{"compound": "Y5Se2S5", "space_group": "C2/m, No. 12", "method": "PBEsol", "V/N [Å³/atom]": 22.8}
{"compound": "GaSi4Te", "space_group": "R3m, No. 160", "method": "r2SCAN+D4", "net magnetization [Bohr magnetons per atom]": 0.00}
{"compound": "LiBaTeF", "space_group": "P4/nmm, No. 129", "method": "r2SCAN+rVV10", "decomposition energy (negative if stable) [meV atom⁻¹]": 52}
{"compound": "Ti8O2N3", "space_group": "C2/m, No. 12", "method": "r2SCAN", "V/N [Å³/atom]": 11.4}
{"compound": "Mg15Sn16GeBP31", "space_group": "P1", "method": "r2SCANh", "calculated electronic band gap [eV]": 1.65}
{"compound": "AcSi3", "space_group": "R-3m, No. 166", "method": "r2SCAN", "enthalpy of formation [eV/atom]": -0.22}
{"compound": "Ac2Th2O7(110) surface", "space_group": "Fd-3m, No. 227", "method": "r2SCAN+rVV10", "surface energy per unit area [J/m^2]": 1.24}
{"compound": "BaZr12C9O6", "space_group": "Cmcm, No. 63", "method": "r2SCAN", "shear modulus [GPa]": 77, "modulus of elasticity in tension [GPa]": 196}
{"compound": "Ti4C3As", "space_group": "P63/mmc", "method": "r2SCAN", "decomposition energy (negative if stable) [meV atom⁻¹]": 2, "density of states at the Fermi level [per eV per atom]": 0.46}
{"compound": "Sc6Ge7Br", "space_group": "Cmcm, No. 63", "method": "r2SCAN+rVV10", "V/N [Å³/atom]": 19.2}
{"compound": "TlAl2N2", "space_group": "P3m1", "system": "(0001) surface", "method": "r2SCAN", "surface energy per unit area [J/m^2]": 0.17}
{"compound": "Mn3WN4", "space_group": "Pmn2_1, No. 31", "system": "compare: mixture", "method": "PBEsol against the same mixture relaxed again", "PBEsol decomposition energy ΔE_decomp (compound minus competing-phase mixture) [meV atom⁻¹]": 46}
{"compound": "Hf5Ge4(010) surface", "space_group": "Pnma, No. 62", "method": "the study of adsorption in HSE06 (starting from r2SCAN's structures)", "ΔE_H* (HSE06) [eV]": -1.20, "ΔE_N* (HSE06) [eV]": -2.01, "E_ads(H) − E_ads(N) (HSE06) [eV]": 0.80}
{"compound": "Sr8Zn4Ta3SbO20F4(010) surface", "space_group": "P-1, No. 2", "method": "r2SCAN+rVV10", "surface energy per unit area [J/m^2]": 1.26}
{"compound": "Ir6ZnGa4Al", "space_group": "Immm, No. 71", "method": "r2SCAN", "calculated electronic band gap [eV]": 0.00}
{"compound": "CsPa3O2N4(001) surface", "space_group": "C2/m, No. 12", "method": "r2SCAN+rVV10", "surface energy per unit area [J/m^2]": 0.38}
{"compound": "KBi2", "space_group": "P4/nmm, No. 129", "method": "r2SCAN+rVV10", "V/N [Å³/atom]": 42.1}
{"compound": "Cu4Ir8Te15", "space_group": "P3m1, No. 156", "method": "r2SCAN+rVV10", "density [g cm⁻³]": 9.96, "decomposition energy (negative if stable) [meV atom⁻¹]": 170, "cohesive energy E_c [eV/atom]": 4.37, "density of states at the Fermi level [per eV per atom]": 0.39}
{"compound": "HfCl4", "space_group": "P2/c, No. 13", "method": "r2SCAN+rVV10", "V/N [Å³/atom]": 26.8, "measured": "volume 27.35 Å³/atom (diffraction)"}
{"compound": "Sc2SiTe", "space_group": "R-3m, No. 166", "system": "neutral Te-site vacancy (V_Te), Te-rich chemical potentials", "method": "r2SCAN", "formation energy [eV]": 3.50}
{"compound": "MgAl2O4", "space_group": "Cmcm, No. 63", "method": "HSE06", "calculated electronic band gap [eV]": 7.13}
{"compound": "Na3OCl", "space_group": "Pm-3m", "system": "interstitial H", "method": "the study of a defect in DD-RSH-CAM (in r2SCAN's lattice)", "DD-RSH-CAM donor level of H_i below the conduction band minimum [eV]": 0.92, "defect acceptor level above the VBM (DD-RSH-CAM) [eV]": 5.06, "min(E_T − E_V, E_C − E_T) for the deepest defect level in DD-RSH-CAM [eV]": 0.92, "E_f(H_i⁺) at the VBM (DD-RSH-CAM, relative to H2 gas) [eV]": -3.84}
{"compound": "GdO(10-10) surface", "space_group": "P6_3/mmc, No. 194", "method": "r2SCAN+rVV10", "workfunction [eV]": 3.35}
{"compound": "CuSc4Nb5O20", "space_group": "P2/c, No. 13", "method": "r2SCAN", "density [g cm⁻³]": 4.98, "decomposition energy (negative if stable) [meV atom⁻¹]": 23, "cohesive energy E_c [eV/atom]": 6.69}